VCl3 [P-31m, no. 162] by MS1 (remark: doubtful) => computed maximum bandgap in the neighbourhood of the Fermi energy 1.142 eV [experimental value: VCl3 (R-3): band gap = 2.08 eV (film, 1 layer, 4.3 K, scanning tunnelling spectroscopy)]